| Formula | Symmetry | System | experimental value | Functional | ΔEf [eV per atom] |
|---|---|---|---|---|---|
| Mg3Nb2O8 | C2/m | - | - | DFT (r2SCAN) | -2.97 |
| α-PbO2-type manganese difluoride | - | - | MnF2 (P42/mnm): formation enthalpy -855.1 kJ/mol (powder, 298.15 K, solid-state emf) | r²SCAN+U | -2.95 |
| ZnCo4Si3 | R3, no. 146 | - | - | DFT (r2SCAN) | -0.34 |
| Nb4SiC2 | P63/mmc | - | - | DFT (r2SCAN) | -0.54 |
| ReZnSr2O6 | I4/m, no. 87 | - | - | DFT (r2SCAN) | -2.40 |
| GaHo | Pm-3m, no. 221 | - | - | DFT (r2SCAN) | -0.65 |
| ZnPtCa | Pnma, no. 62 | - | - | DFT (r2SCAN) | -0.86 |
| Ba5Sb3 | P63/mcm | - | - | DFT (r2SCAN) | -1.26 |
| Hf2RbSe6 | Immm, no. 71 | - | - | DFT (r2SCAN) | -1.30 |
| Y5Si4 | Pnma, no. 62 | - | - | DFT (r2SCAN) | -0.84 |
| In2Mn3Cl8 | R-3m, no. 166 | - | - | r²SCAN+U+rVV10 | -1.39 |
| Fe5Na3O9 | C2/c, no. 15 | - | - | r²SCAN+rVV10 | -1.78 |
| zircon-type LuVO4 | I41/amd | - | - | DFT (r2SCAN) | -3.25 |
| sillenite-type GaBi12O20 | - | - | - | DFT (r2SCAN) | -1.31 |
| GaAs (gallium(III) arsenide) | I4/mmm, no. 139 | - | GaAs (F-43m): formation enthalpy -17 kcal/mol (298 K) | r²SCAN+rVV10 | 0.00 |
| NiV2O6 | P42/mnm | - | - | r²SCAN+U+rVV10 | -2.01 |
| Ga24RhNb7 | P4/mmm, no. 123 | - | - | DFT (r2SCAN) | -0.31 |
| In2Mg7 | P-31m, no. 162 | - | - | DFT (r2SCAN) | -0.05 |
| KCo(C2H8N2)(CO3)2·H2O | P2/c | - | - | r²SCAN+U+rVV10 | -0.90 |
| Sc2ZnO4 spinel | - | - | - | r²SCAN+rVV10 | -3.24 |
| CoTa2 | I4/mcm, no. 140 | - | - | DFT (r2SCAN) | -0.18 |
| Aurivillius-phase strontium bismuth niobate | Cmc2_1, no. 36 | - | - | DFT (r2SCAN) | -2.50 |
| W2B (ditungsten boride) | I4/mcm, no. 140 | - | formation enthalpy -65.3 kJ/mol, or -0.226 eV/atom (tetragonal C16 CuAl2-type, 298 K) | DFT (r2SCAN) | -0.27 |
| PtBi3O7 | C222_1, no. 20 | - | - | r²SCAN+rVV10 | -1.12 |
| Gd2NBr2 | P-3m1, no. 164 | - | - | r²SCAN+rVV10 | -1.94 |
| Mn24BrF47 | P1, no. 1 | - | - | r²SCAN+U | -2.91 |
| SnCdAsP | Cc, no. 9 | - | - | r²SCAN+rVV10 | -0.17 |
| Th3SrAs4 | Pmmm, no. 47 | - | - | r²SCAN+rVV10 | -1.60 |
| Cu24P8OSe16S15 | P1, no. 1 | - | - | r²SCANh | -0.34 |
| Sc3C2 | R-3m, no. 166 | - | - | r²SCAN+rVV10 | -0.59 |
| enargite-type copper thiophosphate | - | - | - | r²SCAN+rVV10 | -0.38 |
| MoBi6O12 | R-3, no. 148 | no spin | - | DFT (r2SCAN) | -1.48 |